Within optB88-vdW, a (101) slab of Nb4GaGe (space group P4/mcc, tetragonal) (4.0 Å slab) is found to have a work function of 4.52 eV.

Measurements on Sn (I41/amd) find a work function of 4.42 eV. A (001) slab of bct Sn (space group I4/mmm, tetragonal) (21.9 Å slab) was studied in WC, where its work function equals 4.00 eV.

A (100) slab of RbO2F2 (space group C2/m, monoclinic) (13.3 Å slab) was studied in r²SCAN, where its work function equals 6.27 eV.

A (001) slab of SiSn (space group I213, cubic) (10.7-Å-thick slab passivated with hydrogen) was studied in LDA, where its work function equals 4.29 eV.

A (100) slab of ErTiSi (space group P4/nmm, tetragonal) (4.0 Å slab) was studied in GGA-PBEsol, where its work function equals 3.16 eV.

Within AM05, a (110) film of CaYS2 (film thickness ~11 Å, {100}-oriented with respect to the parent cubic axes) (remark: doubtful) is found to have a work function of 1.88 eV.

A (110) film of Ba2MgAu (~8 Å thick, indexed on the ordered crystal's axes, outermost Au replaced by Ag) was studied in HSE03, where its work function equals 2.43 eV.

Within GGA-PBEsol, a (11-20) slab of Ag5Al3 (space group R3m, rhombohedral) (7.3 Å slab) is found to have a work function of 4.33 eV.